Simulation summary

formula	space group	system	experiment	functional	remark	result
TaW6	I4/mmm	-1.5% biaxial strain in the (001) plane	-	WC	doubtful	average DOS within approximately ±0.2 eV of the Fermi level 0.349 states/eV per atom
manganese(II) selenide	I-4m2	ε_biax = -2.4% in the (110) plane	unstrained MnSe (P63mc): volume = 24.70 Å³/atom (diffraction)	PBE	-	volume per atom 24 Å3/atom
AuSbSeTe	P3m1	-	-	PBE	-	minimum optical phonon frequency ω_min at the Γ point (imaginary modes negative) 29.90 cm^-1
Zn4Cd4S3Te5	P3m1	-	-	PBEsol	-	volume per atom 27 Å3/atom